Computed values

BaCaIrGa (R3m, no. 160) was studied in PET-OMAD-S (machine-learned potential), where its formation energy equals -0.42 eV per atom.
In the lab, unstrained PtGe2 (Pnnm) shows a band gap of 0 eV (metallic, no gap). PtGe$_2$ (Pnnm, no. 58) (same cell size and shape as PtSi$_2$) was studied in r2SCAN, where its calculated band gap equals 0.00 eV.
Within r2SCAN, ordered BaPdTe$_{0.75}$Se$_{0.25}$ (Imm2, no. 44) ((010) in-plane biaxial strain of +1%) is found to have an energy relative to the unstrained cell of 2.459 meV/atom and a mean in-plane stress, positive in tension of 1.357 GPa.
Within vdW-DF2, B2 TiRu (remark: without LO-TO splitting) is found to have a highest zone-center phonon of 199 cm⁻¹.
Within TASK, BeZnSi$_2$P$_4$ (I-4, no. 82) is found to have a hole mass (harmonic mean over directions) of 0.312 m_e.
Fr2NaScBr2Cl4 (I4/mmm) was studied in r2SCAN, where its hole mass (harmonic mean over directions) equals 1.528 m_e.
Sc2InN3 (P-3m1) (+0.5% uniaxial strain along [0001]) was studied in rSCAN, where its volume equals 11.9 Å³ per atom.
Within HSEsol, B2 PdAl is found to have a density of states within about 0.2 eV of the Fermi level of 0.255 states/eV per atom and a mean Fermi velocity of 12.78 10⁵ m/s.
Within WC, Sn$_3$PbSi$_2$ (Imm2, no. 44) ((100) in-plane biaxial strain of +3.6%) is found to have a density of states within about 0.2 eV of the Fermi level of 0.175 states/eV per atom.
NaBaZr$_2$O$_6$ (P4/mmm, no. 123) was studied in r2SCAN, where its volume equals 14.6 Å³ per atom.
Within PBEsol, LuIn$_3$C$_6$N$_{12}$ (R3, no. 146) is found to have a mean electronic relative permittivity of 4.120, a long-wavelength refractive index (mean over directions) of 2.030 and a birefringence (extraordinary less ordinary index) of 0.625.
When Ga3P2Sb (alloy, F-43m) is measured, the band gap is 1.65 eV (film). Ga$_3$P$_2$Sb (I-4m2, no. 119) ((001) in-plane biaxial strain of +2.4%) was studied in mBJ, where its calculated band gap equals 1.20 eV.